DFT results

LDA predicts that hexagonal WMoS₄ [No. 187] (+1% uniaxial deformation along [11̄00]) has a calculated direct band gap of 1.504 eV. In the lab, unstrained WMoS4 (alloy, P63/mmc) shows a smallest direct gap of 1.85 eV (photoluminescence).
WC predicts that wurtzite AlP [No. 186] has a V/N of 20.8 Å^3/atom.
PBEsol predicts that a freestanding sheet of BaBi₂Te₄ has an E_vac − E_VBM of 5.71 eV.
r2SCAN predicts that trigonal Ga₂AsSb [No. 156] has a Hill-averaged shear modulus GH of 37.56 GPa, a Hill-averaged Young's modulus of 93.08 GPa, an elastic stiffness constant C11 of 113.5 GPa, an elastic stiffness constant C12 of 37.44 GPa, an elastic stiffness constant C13 of 24.50 GPa and an elastic stiffness constant C33 of 135.5 GPa.
HSE06 predicts that tetragonal LaSH [No. 129] has a calculated band gap of 0.75 eV.
PBEsol predicts that 39R-SiC [No. 160] ((0001) biaxial strain, ε = +3%) has a cell parameter a of 3.173 angstrom, a unit-cell edge length c of 97.66 angstrom, a ρ_calc of 3.049 g/cm³, a mean nearest-neighbour distance of 1.896 angstrom, a minimum first-shell distance around C of 1.894 angstrom and a longest C–X distance (X = first-shell neighbor) of 1.932 angstrom. Experimentally, unstrained SiC (33R, R3m) has a = 3.073, c = 82.94 Å (hexagonal axes). Experimentally, unstrained SiC (hexagonal, P63mc) has a density of 3.17 g/cm³ (single crystal, specific gravity).
LDA predicts that tetragonal MgPb₃O₄ [No. 107] has a CBM effective mass of 0.40 mₑ.
PBE gives monoclinic CaLi₂ZrS₄ [No. 7] a calculated direct band gap of 1.748 eV.
PBE predicts that Fe8Co7Ni [P4/mmm] has a V/N of 11.5 Å^3/atom.
PBE gives tetragonal Fe₃Co₃Ga₂C [No. 99] a mean density of states in a window of roughly ±0.2 eV centred on EF of 0.677 states/eV per atom, a spin polarization P close to the Fermi level of -58.08 % and a maximum spin magnetic moment on a single atom of 2.455 Bohr magnetons.
LDA gives hexagonal W₃MoS₈ [No. 187] ((0001) biaxial strain, ε = +3%) a calculated direct band gap of 1.207 eV. In the lab, Mo0.25W0.75S2 (alloy, P63/mmc) shows a band gap of 2.27 eV (1 layer, 300 K, scanning tunnelling spectroscopy).
PBEsol predicts that cubic CuCo₄AlSe₈ [No. 216] (-0.5% uniaxial deformation along [111]) (remark: doubtful: the gap is so narrow that the bands may be inverted) has a hole effective mass mh* harmonically averaged over directions of 2.579 mₑ.
LDA (VWN) gives trigonal Bi₄SeS [No. 156] a mean density of states in a window of roughly ±0.4 eV centred on EF of 0.438 states/eV per atom.
PBEsol gives rhombohedral HgCdO₂ [No. 160] an enthalpy of formation of -0.62 eV per atom.
r2SCAN gives rhombohedral SrAl₂TiO₆ [No. 155] (same cell size and shape as SrAl₂ZrO₆) a mean nearest-neighbour distance of 1.921 angstrom and a ⟨d⟩ from the Ti site to its 3 NNs of 1.925 angstrom.
r2SCAN gives rhombohedral BiRuO₃ [No. 161] ((0001) biaxial strain, ε = +3%) a mean density of states in a window of roughly ±0.2 eV centred on EF of 0.606 states/eV per atom, a ΔE vs. the undeformed cell of 23.04 meV per atom and an average of the two in-plane principal stresses (tension taken as positive) of 10.37 GPa.
SevenNet-0 (machine-learned potential) predicts that O3-type NaCrS₂ [No. 166] has an enthalpy of formation of -0.96 eV per atom.
GW (G₀W₀@PBE) gives epsilon-FeSi a calculated direct band gap of 0.298 eV. Measurements on it find a smallest direct gap of 0.08 eV (single crystal, 4.2 K, infrared reflectivity and THz spectroscopy).
MACE-MPA-0 (machine-learned potential) gives orthorhombic Sr₂CaTa₃O₉ [No. 65] a V/N of 13.3 Å^3/atom.
PBEsol gives rhombohedral LiOsO₃ [No. 167] (+3% equibiaxial strain in (101̄0), other strain components zero) a mean density of states in a window of roughly ±0.2 eV centred on EF of 0.610 states/eV per atom, a ΔE vs. the undeformed cell of 21.77 meV per atom and an average of the two in-plane principal stresses (tension taken as positive) of 11.28 GPa.
r2SCAN gives tetragonal BaMn₂Ga₂O₆ [No. 121] a net magnetic moment μ of 0.00 Bohr magnetons per atom.
LDA gives orthorhombic PbTiO₃ [No. 38] a V/N of 12.0 Å^3/atom. Experiment gives PbTiO3 (P4mm) a volume of 12.66 Å³/atom (90 K, diffraction).
PBEsol predicts that Hf4Ni7Ge6 [Im-3m] has a V/N of 14.0 Å^3/atom.
PBE gives LaNaTi2O6 [P4/mmm] a ρ_calc of 4.925 g/cm³, a mean nearest-neighbour distance of 2.098 angstrom, a cell parameter a of 3.892 angstrom, a unit-cell edge length c of 7.871 angstrom and a ⟨d⟩ from the Na site to its 12 NNs of 2.827 angstrom.
PET-OMat-S (machine-learned potential) gives Fe3PtNi [P4mm] (+2.4% uniaxial strain along [001]) a V/N of 12.6 Å^3/atom.
LDA gives rhombohedral Ge₂InGaTe₅ [No. 160] an enthalpy of formation of -0.16 eV per atom.
WC gives tetragonal NaAgCl₂ [No. 123] a calculated band gap of 1.13 eV.
PBE gives tetragonal ScIn₂AlN₄ [No. 111] (same cell size and shape as ScGa₂AlN₄) a static dielectric constant ε0 of 10.0.
PBE gives rhombohedral BaSc₂TiO₆ [No. 155] a V/N of 13.6 Å^3/atom.
PBE predicts that a freestanding sheet of Mo₂SSe₃ has a CBM effective mass of 0.51 mₑ.
SCAN predicts that IrCu2Al3 [P4/mmm] has a mean density of states in a window of roughly ±0.2 eV centred on EF of 0.309 states/eV per atom.
PBEsol gives cubic Al₃Au [No. 221] a V/N of 16.2 Å^3/atom.